Computed values

DFT-PBEsol run on Sn2Cu3Au3 (Amm2, #38), substitutional zinc impurity at the gold site (Zn_Au) (site 2 of 2), 8.33% Zn substitution finished: cell parameter a = 4.242 Å, unit-cell parameter b = 5.867 Å, cell length c = 10.65 Å, average distance from the dopant site to its 12 nearest neighbors = 2.873 Å, change in cell volume per atom = 0.246 %
DFT-PBE run on Ti3Sr2BaO9 (P-3m1, #164), substitutional nickel impurity at the titanium site (Ni_Ti) (site 1 of 2), 11.1% Ni substitution finished: cell parameter a = 5.608 Å, cell length c = 6.853 Å, average distance from the dopant site to its 6 nearest neighbors = 1.943 Å, change in cell volume per atom = -0.770 %
DFT-PBE run on Cu3Au-type Cu3Pt (111) surface, 6.5 Å thick film (remark: doubtful) finished: density of states within about 0.2 eV of the Fermi energy = 0.435 states/eV per atom
DFT (LDA) run on Ti (P6/mmm), (10-10) surface, 12.9 Å film finished: surface energy σ = 2.39 J m⁻²; vs lab value: Ti (P63/mmc): mean surface energy 1.7 J/m²
DFT (r2SCAN) run on Pt3Ta (100) surface (Pmmn, #59), 6.8 Å thick film finished: density of states within about 0.2 eV of the Fermi energy = 0.364 states/eV per atom
DFT-PBEsol run on α-quartz SiO2 (P3221), N substituting for O, 16.7% N finished: cell parameter a = 4.972 Å, cell length c = 5.474 Å, average distance from the dopant site to its 2 nearest neighbors = 1.704 Å
DFT (r2SCAN) run on Ni, iridium substitutional (Ir_Ni), substituted fraction x = 1/27 (remark: doubtful: it includes the strain energy of another functional's geometry) finished: substitution energy = 0.08 eV
r²SCAN+rVV10 run on α-TiCl3 (R-3), sheet, 1 layer finished: E_vac − E_CBM = 5.25 eV
DFT-PBEsol run on Zn4CdMgO6 (P1, #1), substitutional nitrogen impurity at the oxygen site (N_O) (site 2 of 6), substituted fraction x = 1/12 (remark: doubtful: the moment doesn't fit the electron count, so bands are partly filled on this k-mesh) finished: calculated widest DOS gap near the Fermi level E_F = 0.513 eV, calculated energy of the lowest unoccupied state relative to the highest occupied state = 0.000 eV
DFT-PBE run on Fe (001) surface (Fm-3m, #225), 13.6 Å thick film (remark: doubtful: it includes the strain energy of another functional's geometry) finished: surface energy σ = 1.77 J m⁻²; vs lab value: Fe (phase not stated): mean surface energy 1.95 J/m² (crystal-vapour)
DFT-PBEsol run on NiAs-type ZrTe (11-20) surface (P6_3/mmc, #194), 5.6 Å thick film (remark: doubtful: it includes the strain energy of another functional's geometry) finished: surface energy σ = 1.05 J m⁻²
hybrid DFT (HSE06) run on Ag4BrCl3 (Pm-3m, #221) (remark: doubtful: it includes the strain energy of another functional's geometry) finished: alloy formation enthalpy from the Fm-3m parent compounds AgBr and AgCl = 3.782 meV per atom
DFT-PBE run on Cd3Mg2O5 (C2/m, #12) finished: calculated widest DOS gap near the Fermi level E_F = 0.592 eV, calculated energy of the lowest unoccupied state relative to the highest occupied state = 0.592 eV
DFT-PBEsol run on Ag2Bi2TeSCl4 (Amm2) finished: orientationally averaged effective hole mass (harmonic average) = 0.965 m_e
PET-MAD-S 1.6 (machine-learned potential) run on thortveitite-type In2Si2O7 finished: atomic volume = 12.0 Å³/atom; vs lab value: volume 11.89 Å³/atom (300 K, diffraction)
DFT-PBEsol run on C (111) surface (Fd-3m, #227), 10.3-Å-thick slab passivated with hydrogen finished: ionization potential = 3.57 eV